Computed values

1. monoclinic Sc3InN4 (space group C2/m): PBE volume 11.9 Å³ per atom
2. monoclinic ZrSnS2Se2 (space group C2), +1.5% uniaxial strain along [010]: PET-OMat-S (machine-learned potential) E_strained − E_unstrained 0.253 meV per atom, uniaxial stress (+ tensile, − compressive) 0.161 GPa
3. WS2 (space group Pa-3), at 3 GPa: vdW-DF density of states N(E) averaged over approximately E_F ± 0.4 eV 1.080 states/eV per atom, relative enthalpy ΔH vs. the R3m polymorph 609.4 meV per atom
4. VTaSi2 (space group Pmmm), at 20 GPa: r2SCAN volume 13.0 Å³ per atom
5. rutile PtO2: vdW-DF volume 11.7 Å³ per atom
6. rock salt InN (space group Fm-3m): r2SCAN volume 12.7 Å³ per atom; vs measured: InN (P63mc): volume = 15.39 Å³/atom (diffraction)
7. cubic Na3CaYSe4 (space group P-43m): SevenNet-l3i5 (machine-learned potential) lowest zone-centre optic mode frequency (negative when imaginary) 38.96 cm-1
8. monoclinic In3GaAlSb5 (space group Cm): PBE smallest first-neighbour distance of gallium 2.697 Å, longest Ga bond length in the first coordination shell 2.734 Å
9. TaWTe4, sheet, -2% biaxial strain in its plane: MS2 density of states N(E) averaged over approximately E_F ± 0.2 eV 0.732 states/eV per atom, E_strained − E_unstrained 10.36 meV per atom, mean in-plane 2D stress (positive = tensile) -2.167 N/m
10. orthorhombic Zr3GeO8 (space group Immm), -1% uniaxial strain along [010]: PBE lattice parameter along the a axis 6.406 Å, b-axis length 6.720 Å, cell length c 6.785 Å, density 5.393 g/cm3, average nearest-neighbor distance ⟨d_NN⟩ 1.999 Å, smallest first-neighbour distance of zirconium 2.055 Å
11. cubic ScN, +2.25% shear strain between [001] and [110]: LAK calculated minimum vertical band gap 1.462 eV; vs measured: unstrained ScN (rock-salt, Fm-3m): smallest direct gap = 2.1 eV
12. Ga2AlAs3 (space group P3m1), +2% uniaxial strain along [11-20]: GFN1-xTB (tight binding) lowest zone-centre optic mode frequency (negative when imaginary) 42.77 cm-1